Calculations on WMo5 (P2/m) (uniaxial [100] strain of -0.5%) with PET-OMat-S (machine-learned potential) yield a volume of 15.8 Å³/atom.

Calculations on Ta5HfC3Si3 (Cm) with r²SCAN yield a density of states within about 0.4 eV of the Fermi level of 0.370 states/eV per atom.

Calculations on ZnSiN2 (P-6m2) with r²SCAN yield a formation energy of -0.07 eV/atom.

Calculations on ZrSiS (P4/nmm) ((001) in-plane biaxial strain of -2.4%) with GGA-PBE yield a lowest optical phonon at the zone centre (negative if imaginary) of 130.5 cm⁻¹.

With GGA-PBEsol, we obtain for Fe2BiAsO6 (R3) (FM) a formation energy of -1.21 eV/atom.

As measured, unstrained ZnSnO3 (R3c) has a = 5.262, c = 14.003 Å (powder). Calculations on ZnSnO3 (R3c) ((0001) in-plane biaxial strain of +2%) with GGA-PBE yield a lattice constant a of 5.457 Å, a lattice constant c of 13.97 Å, a density of 6.417 g/cm³, a mean distance to the nearest neighbour of 2.054 Å, a shortest distance from Sn to its first shell of neighbours of 2.093 Å and a longest distance from Sn to its first shell of neighbours of 2.148 Å.

Calculations on Ta2Ti2S5Se3 (Pm) with PBE+D3(BJ) yield a volume of 19.6 Å³/atom.

Calculations on IrAgCd4Al2 (R3m) (at 15 GPa) with GGA-PBE yield a calculated band gap of 0.00 eV.

Experiment gives unstrained MoO3 (Pnma) a band gap of 2.9 eV (crystalline). With LDA, we obtain for MoO3 (Cmcm) ((010)-plane biaxial strain: -2.4%, cell clamped out of plane) a calculated band gap of 0.00 eV.

Calculations on FePS3 (C2/m) with optB88-vdW yield a net magnetic moment of 0.79 μB/atom.

Calculations on hexagonal GeSb4Te7 (P-3m1) with rVV10 yield a volume of 33.1 Å³/atom.

Calculations on full-Heusler Rh2MnSi with GGA-PBEsol yield an elastic constant C12 of 232.5 GPa, an elastic constant C44 of 97.19 GPa, a largest spin moment on one atom of 3.597 μB and a Poisson's ratio (Hill average) of 0.421.